DFT results

crystal; symmetry; system; functional; remark; result; experiment
TaNbN3; Pmmn; -; r²SCAN; -; bulk modulus 342 GPa; -
Sr3ZrGe2O9; P-3m1, #164; -; HSE; -; theoretical band gap 4.4 eV; -
SrCaOBrCl(001) slab; C2/m, #12; -; r²SCAN; -; ionization potential 5.7 eV; -
RbNa2Al3Ti6N12; P-3m1; -; r2SCAN+rVV10; -; "shear modulus 118 GPa; Young's modulus 294 GPa"; -
Rb3CuSi4; Pmmn; (010) surface; r²SCAN; -; ionization potential 1.0 eV; -
Li2SnF6; P-31m, #162; -; HSE; -; theoretical least direct gap 7.87 eV; -
CaZr2N3; P-3m1; (0001) surface; r²SCAN; -; work function 3.2 eV; -
CsNi25Sn5Te10; P4/m, #83; -; r2SCAN+rVV10; -; "density 6.85 g/cm³; energy above competing phases 24 meV/atom; cohesive energy 4.27 eV/atom; states at Fermi level 0.49 per eV per atom"; -
Hf4SiN3(20-23) slab; P63/mmc, #194; -; r²SCAN; -; surface energy 1.9 J/m²; -
MnW16ReS36; Pm; -; HSE; -; theoretical band gap 0.7 eV; -
RbGeCl3; P21/m, #11; -; HSE; -; "theoretical least direct gap 4.63 eV; theoretical band gap with spin-orbit coupling 4.61 eV"; optical gap = 3.9 eV (powder, UV-visible absorption edge)
BaBe2As2; I4/mmm, #139; -; HSE; -; "theoretical least direct gap 0.77 eV; theoretical band gap with spin-orbit coupling 0.53 eV"; -
BaTiN2; R3, #146; -; r²SCAN; -; volume 20 Å³ per atom; -
AcI3; P63/m; -; r2SCAN+rVV10; -; net magnetic moment 0.0 μB per atom; -
LuV31C31H; C2/m, #12; -; r²SCAN; -; volume 9 Å³ per atom; -
ZrPb2(20-21) slab; P6222, #180; -; r²SCAN; -; work function 3.9 eV; -
BiAsO4; I41/amd, #141; -; an optimally tuned hybrid with spin-orbit coupling; -; theoretical band gap 4.7 eV; -
ScTi8O6(101) slab; P2/c, #13; -; r²SCAN; -; surface energy 1.6 J/m²; -
Ca4YSb3; P-31m, #162; -; r²SCAN; -; "shear modulus 26 GPa; Young's modulus 66 GPa"; -
Sc4C2SI; R-3m, #166; -; r²SCAN; -; net magnetic moment 0.0 μB per atom; -
RbKCuVSe4; F222; -; r²SCAN; -; net magnetic moment 0.0 μB per atom; -
RbTmHfSe4; P-1, #2; -; r2SCAN+rVV10; 4f moments left out; net magnetic moment 0.0 μB per atom; -
Ca5V4O15; P321, #150; -; a fit to the RPA's screening (on r2SCAN's bands); -; inverse range of the screening 1.42 Å⁻¹; -
LuSeI; Pmmn, #59; As substitutional on Se (AsSe); the study of a defect (r2SCAN+rVV10, against HSE06's band edges); -; defect's formation energy in mid-gap, under the growth that favours it 1.14 eV; -
Ba3Si4S; I4/mcm; -; HSE; -; theoretical least direct gap 1.18 eV; -
Ca2Rh2In; C2/c, #15; -; r²SCAN; -; bulk modulus 71 GPa; -
BS; C2/m, #12; -; rev-vdW-DF2; -; "density 2.53 g/cm³; energy above competing phases -62 meV/atom"; -
Lu2Mg7; R3m; -; r²SCAN; -; volume 24 Å³ per atom; -
pyrochlore Bi2Ir2O7; -; -; r²SCAN; -; bulk modulus 205 GPa; -
NiMo2O7; P-1; (001) surface; r2SCAN+U+rVV10; -; ionization potential 8.6 eV; -
ordered InTe0.5Se0.5(10-13) slab; P-6m2, #187; -; r2SCAN+rVV10; -; surface energy 0.5 J/m²; -
Fe2O3; Pbcn; -; HSE; -; formation energy -1.7 eV per atom; Fe2O3 (α, R-3c): formation enthalpy = -196.5 kcal/mol (298 K)